MACE-MPA-0 (machine-learned potential) gives Pd3Rh in Pmmn a bulk modulus of 158 GPa.
DFT-LDA gives TlAgPdZr in F-43m a density of states within about 0.2 eV of the Fermi level of 0.399 states/eV per atom and a mean Fermi velocity of 5.162 10⁵ m/s.
HSE predicts that Lu3NbO7 in Pnma has a calculated band gap of 4.41 eV. Measurements on Lu3NbO7 (alloy, Fm-3m) find a band gap of 3.8 eV (absorption edge in optical transmission).
r²SCAN predicts that CrBaS2 in P4/nmm has a density of states within about 0.2 eV of the Fermi level of 0.147 states/eV per atom, a spin polarisation near the Fermi level of 100 % and a largest spin moment on one atom of 3.673 μB.
WC predicts that MnGa2Al6 in P-62m (remark: doubtful) has a density of states within about 0.2 eV of the Fermi level of 0.339 states/eV per atom.
SG4 gives PtRaCl6 in R-3m ((0001)-plane biaxial strain: +0.75%) a median energy of the optical transitions of 5.998 eV, an energy relative to the unstrained cell of 0.036 meV/atom and a mean in-plane stress, positive in tension of 0.141 GPa.
r²SCAN predicts that Mg2In2S3Te2 in P-3m1 has a calculated smallest direct gap of 1.998 eV.
MACE-MPA-0 (machine-learned potential) gives Ag3Co6Ru in P3m1 an elastic constant C44 of 39.43 GPa, a Poisson's ratio (Hill average) of 0.323, a longitudinal speed of sound in a polycrystal of 4.937 km/s, a transverse speed of sound in a polycrystal of 2.525 km/s and an elastic Debye temperature of 353.4 K.
DFT-LDA predicts that δ′-dititanium nitride has a density of states within about 0.2 eV of the Fermi level of 0.405 states/eV per atom.
PET-OMat-S (machine-learned potential) gives Zn4PbS3Se2 in Imm2 a volume of 24.1 Å³/atom.
rVV10 gives Ta4Ti4TeSe3 in I4mm (in the Hf4Ta4TeSe3 lattice) a density of states within about 0.4 eV of the Fermi level of 0.768 states/eV per atom, a shear modulus (Hill average) of 27.98 GPa, a Young's modulus (Hill average) of 65.45 GPa, an elastic constant C13 of 6.96 GPa, an elastic constant C44 of 14.22 GPa and a transverse speed of sound in a polycrystal of 1.850 km/s.
rVV10 gives C8H8BrNS2 in P21 (remark: doubtful) a hole mass (harmonic mean over directions) of 5.749 m_e.
HISS gives CoTaSe5 in Cmcm a calculated band gap of 0.00 eV.
GGA-PBEsol gives Zn2SbPO6 in Cmcm a mean electron mass of 0.81 m_e.
HSE06+D3(BJ) gives C4H4GaI3N2 in P-1 ((010) plane strained biaxially by -3.6%, remaining dimensions unchanged) (remark: doubtful) a hole mass (harmonic mean over directions) of 1.496 m_e.
HSE06+D3 gives C4H10NO5Re in Pca21 (at 2 gigapascals) a calculated band gap of 5.17 eV.
GGA-PBEsol gives CoIr2W in I4/mmm (AFM ↑↑↓↓) a density of states within about 0.4 eV of the Fermi level of 0.919 states/eV per atom, a largest spin moment on one atom of 1.002 μB and an energy relative to the parallel start of 15.22 meV per Co atom.
optB86b-vdW predicts that Mo3V5 in P4/mmm has a density of states within about 0.2 eV of the Fermi level of 1.043 states/eV per atom.
GGA-PBEsol gives Fe4TiHf in P-3m1 an elastic constant C13 of 100.2 GPa, an elastic constant C33 of 327.8 GPa, an elastic constant C44 of 75.72 GPa, a largest spin moment on one atom of 1.537 μB, a Poisson's ratio (Hill average) of 0.272 and a longitudinal speed of sound in a polycrystal of 5.199 km/s.
SevenNet-l3i5 (machine-learned potential) gives Cu8Ir in I4/mmm an elastic constant C44 of 68.08 GPa, a Poisson's ratio (Hill average) of 0.384, a longitudinal speed of sound in a polycrystal of 4.559 km/s, a transverse speed of sound in a polycrystal of 1.981 km/s and an elastic Debye temperature of 288.8 K.
r²SCAN gives Na2AgBiS4 in P-42c (P-4 order with 67% unlike pairs) an energy relative to the I-4 order of 31.49 meV/atom.
PET-OMat-S (machine-learned potential) gives Ge4SeS3 in P1 (remark: doubtful: it includes the strain energy of another functional's geometry) an energy of formation of -0.20 eV/atom.
HSE predicts that lithium orthoantimonate in C2/m (remark: doubtful: it includes the strain energy of another functional's geometry) has an energy of formation of -1.91 eV/atom.
DFT-LDA predicts that Sn2GeC in I-42d (remark: doubtful: the gap is so narrow that the bands may be crossed or inverted) has a calculated band gap of 0.02 eV.
GGA-PBEsol gives Ni3Pt2Mn in Pmmm (at 8 gigapascals) (remark: doubtful) a density of states within about 0.2 eV of the Fermi level of 1.555 states/eV per atom.
PET-OMAD-S (machine-learned potential) gives Ir2SrSi2 in I4/mmm (+3% axial strain along [100] at fixed cross-section) an energy relative to the unstrained cell of 12.06 meV/atom and a uniaxial stress, positive in tension of 7.234 GPa.
TASK predicts that Mg6SiGe3 in Immm has a calculated band gap of 0.00 eV.
r2SCAN+D3(BJ) predicts that Mo3ReSSe7 in Pm has a calculated band gap of 0.00 eV.
GGA-PBEsol gives Ga2Li2Se3S in Fmm2 a volume of 19.8 Å³/atom.
GGA-PBEsol predicts that TiTa2Si2C5 in P3m1 (ordered P3m1 structure with 10% unlike-atom pairs) has a calculated band gap of 0.00 eV.
HSE predicts that 2H delafossite cuprous aluminate ((10-10)-plane biaxial strain: +1.5%) has a calculated band gap of 3.30 eV.
r²SCAN predicts that GaCoLaSi in Cmcm has a volume of 18.7 Å³/atom.